Computed values

tetragonal C1 Fe2 Sc1 V1 in P4/mmm / OFR2 / density of states N(E) averaged over approximately E$_F$ ± 0.2 eV 1.206 states/eV per atom
rutile GeO2 in P42/mnm / PBEsol / minimum optical phonon frequency ω$_{min}$ at the Γ point (imaginary modes negative) 151.3 1/cm / relative permittivity ε$_r$ (electronic contribution, averaged over directions) 4.404 / direction-averaged n(0) 2.099 [experimental value: electronic permittivity = 4.4 (along c), refractive index = 2.05 (tetragonal, rutile)]
orthorhombic B2 Fe3 In2 in Cmmm, ferromagnetic (001) planes stacked antiferromagnetically / PBEsol / density ρ 8.499 g/cc / avg. NN distance r$_{NN}$ 2.221 Å
tetragonal Cu4 W1 in I4/m / HSE06 / density of states N(E) averaged over approximately E$_F$ ± 0.2 eV 0.459 states/eV per atom
cubic Re3 Si1 in Fm$\bar{3}$m / PBEsol / heat of formation 0.11 eV per atom [experimental value: Re3 Si1 (phase not stated): formation enthalpy = -51.7 kJ/mol (298 K)]
cubic Ta1 Zn2 in Fd$\bar{3}$m / PBEsol / heat of formation -0.12 eV per atom
CoCu3 in P4/nmm / PBEsol / average volume per atom 11.1 Å³ per atom
CdZnSeTe in R3m / r2SCAN / minimum optical phonon frequency ω$_{min}$ at the Γ point (imaginary modes negative) 36.51 1/cm
trigonal Al2 Rh2 Sn1 in P$\bar{3}$m1 / LDA (VWN) / density of states N(E) averaged over approximately E$_F$ ± 0.2 eV 0.442 states/eV per atom
orthorhombic Cu2 K1 Na1 S2 in Pnnm / PET-OMat-S (machine-learned potential) / K$_0$ 45 GPa
monoclinic sodium hydrogen selenide in C2/m / r2SCAN+D3(BJ) / hole eff. mass (directional harmonic avg.) 1.152 mₑ / median photon energy of the optical transitions 7.290 eV / total-energy difference E − E_P4/nmm 42.55 meV/atom
auricupride (Cu$_3$Au) / r2SCAN-L (remark: doubtful) / average Fermi velocity 8.516 10⁵ m/s
monoclinic As1 Ga1 Na1 in C2/m / PET-MAD-S 1.6 (machine-learned potential) / average volume per atom 21.9 Å³ per atom
2H-LiTaSe$_2$ / optB88-vdW / K$_0$ 73 GPa
NbIr2Co in Ama2, on the lattice of WIr2Co / SevenNet-0 (machine-learned potential) / K$_0$ 318 GPa
Eu2H3Cl in P-3m1, +0.8% biaxial strain in the (0001) plane / LDA / largest local spin magnetic moment μ$_{spin}$ 6.801 Bohr magnetons